Calculated properties

compound	space group	system	experimental value	method	remark	result
orthorhombic Sn2Ge3SeTe4	Imm2	-	-	HSE06	-	theoretical smallest direct gap 0.466 eV
NaLiMgS2	P3m1	-	-	DD-RSH-CAM	-	theoretical smallest direct gap 4.843 eV
monoclinic ScSbO3	C2/m	-	-	SevenNet-0+D3(BJ) (machine-learned potential)	-	volume 13.6 Å³/atom
tetragonal W2ZnSi3	P4mm	-	-	r²SCAN	-	density 10.35 g/cm³; mean distance to the nearest neighbour 2.592 Å; lattice constant a 3.194 Å; lattice constant c 8.137 Å; mean distance from the Zn site to its 10 nearest neighbours 2.684 Å
tetragonal Pt2NiGa	P4/mmm	-	-	PBEsol+SOC	-	magnetic moment 0.01 μB/atom
orthorhombic InAl3P3Sb	Amm2	-	-	HSE06	-	volume 23.7 Å³/atom
MnP-type NiGe	-	+0.8% biaxial strain in the (010) plane	-	r²SCAN	-	lowest optical phonon at the zone centre (negative if imaginary) 106.0 cm⁻¹
trigonal Cd6S3SeTe2	P3m1	-	-	HSE06	-	theoretical band gap 0.73 eV
RbAgCaH4	I4mm	-	-	HISS+SOC	-	theoretical smallest direct gap 3.548 eV
trigonal GaAl2As3	P3m1	-	-	r²SCAN-L	-	volume 22.9 Å³/atom
trigonal Mo2N	P-31m	-	Mo2N (phase not stated): band gap 0 eV (a metal, no gap)	HSE06	-	theoretical band gap 0.00 eV
Ga3Al2N4P	Cm	+2% biaxial strain in the (010) plane, other dimensions held	-	r²SCAN	-	mean distance to the nearest neighbour 1.993 Å; shortest distance from P to its first shell of neighbours 2.257 Å; longest distance from P to its first shell of neighbours 2.310 Å
MgAuZn2Se4	I-42m	-1.2% biaxial strain in the (001) plane	-	BLYP	-	volume 26.8 Å³/atom
HfSnSe2Te2	C2/m	-	-	HSE06+D3(BJ)	-	volume 26.3 Å³/atom
monoclinic CoSr2I6	C2/m	-	-	r²SCAN+rVV10	doubtful	hole mass (harmonic mean over directions) 1.474 m_e
Ga4BAs5	R3m	-1% uniaxial strain along [11-20]	-	MACE-MPA-0 (machine-learned potential)	-	lowest optical phonon at the zone centre (negative if imaginary) 43.69 cm⁻¹
Rh2CuAl	Fm-3m	-	-	HSEsol+SOC	-	theoretical band gap 0.00 eV
tetragonal Cd2GeSiP4	I-4	-	-	PBEsol	-	electron effective mass 0.24 m_e
tetragonal LaRu2Ge2	I4/mmm	on the lattice of LaCo2Ge2	-	PET-OMAD-S (machine-learned potential)	-	lowest optical phonon at the zone centre (negative if imaginary) 118.5 cm⁻¹
monoclinic SrPb2O2Cl2	C2/m	-	-	r²SCAN+rVV10	-	lattice constant a 13.25 Å; lattice constant b 3.880 Å; lattice constant c 8.110 Å; density 6.021 g/cm³; mean distance to the nearest neighbour 2.462 Å; β of the conventional cell 126.9 °
MgVO2	C2/m	-	-	HSE06	-	volume 9.6 Å³/atom
monoclinic Cs2TlInBr4	P2/m	-	-	PBEsol	-	mean electronic relative permittivity 3.688; long-wavelength refractive index (mean over directions) 1.920
BaPdAgIn	R3m	-	-	r²SCAN	-	resistivity at 300 K 21.0 μΩ cm
monoclinic Sr2CuI6	C2/m	-	-	r²SCAN+rVV10	-	lowest optical phonon at the zone centre (negative if imaginary) -48.42 cm⁻¹
monoclinic Li2ZnScInSe4S	Cm	-	-	r²SCAN	-	hole mass (harmonic mean over directions) 0.759 m_e; highest zone-centre vibration of the computed cell 384.8 cm⁻¹; energy of mixing from Li2ZnIn2Se4S and Li2ZnSc2Se4S in the Cm structure -7.675 meV/atom
tetragonal Ag4CuSi	P4/mmm	-	-	PBEsol	-	volume 17.4 Å³/atom
trigonal Eu2O2Se	P-3m1	-2% uniaxial strain along [11-20]	-	r²SCAN	-	density of states within about 0.2 eV of the Fermi level 0.862 states/eV per atom; spin polarisation near the Fermi level 92.89 %; largest spin moment on one atom 6.144 μB; energy relative to the unstrained cell 2.639 meV/atom; uniaxial stress, positive in tension -2.253 GPa
monoclinic TaW2Mo	C2/m	-	-	EAM (force field)	-	bulk modulus 267 GPa
LaYCN2O2	P3m1	-	-	HISS+SOC	-	volume 15.1 Å³/atom
tetragonal Pb3Zn2Te5	I-4m2	-	-	r²SCAN+rVV10	-	formation energy -0.26 eV/atom
orthorhombic TiCuB	Cmcm	-	-	HSE06	-	lowest optical phonon at the zone centre (negative if imaginary) 183.7 cm⁻¹
calcium titanate-type MgAl2O4	-	-	MgAl2O4 (Fd-3m): volume 9.42 Å³/atom (diffraction)	r²SCAN	-	volume 8.5 Å³/atom